First-principles data

Experimentally, Sn (Fd-3m) has a volume of 34.19 Å³/atom (diffraction). Within GGA-PBE, α-tin is found to have a mean atomic volume of 36.8 A^3/atom. Experimentally, unstrained NbP (I41md) has a band gap of 0 eV (a metal, no gap). Within GGA-PBE, NbP (I41md) (-3% uniaxial strain along [110]) is found to have a calculated band gap of 0.00 eV. Within SCAN, ScSb (Fm-3m) (on the lattice of ScSe) is found to have a DOS within ~0.2 eV of EF of 0.159 states/eV per atom and an average electron speed at the Fermi level of 8.429 10⁵ m/s. Within GFN1-xTB (tight binding), Ag2BrI (C2/m) (+1.2% shear strain between [010] and [100]) is found to have a directional harmonic mean hole mass ⟨1/mh*⟩⁻¹ of 0.496 m_0, an E(ε) − E(0) of 0.267 meV atom⁻¹ and a shear stress of 0.262 GPa. Within PW91, rock-salt SmO (P = 12 GPa) is found to have a DOS within ~0.2 eV of EF of 3.156 states/eV per atom, an average electron speed at the Fermi level of 0.664 10⁵ m/s, a spin polarization near the Fermi level of 94.83 % and a largest local spin magnetic moment μ_spin of 5.510 μB. Within r²SCAN, ordered W₀.₅Mo₁.₅N (Cm, No. 8) is found to have a lattice parameter along the a axis of 9.140 Å, a lattice constant b of 4.244 Å, a lattice parameter c of 8.505 Å, a D_calc of 11.46 g cm⁻³, a mean distance to the closest neighbouring atom of 2.110 Å and a β (conventional cell) of 118.6 °. Within GGA-PBEsol, corundum-type In2O3 (R-3c) (remark: doubtful) is found to have a directional harmonic mean hole mass ⟨1/mh*⟩⁻¹ of 1.631 m_0. Ruddlesden-Popper ZrSr₂O₄ was studied in rigid-ion Morse (force field), where its mean atomic volume equals 15.8 A^3/atom.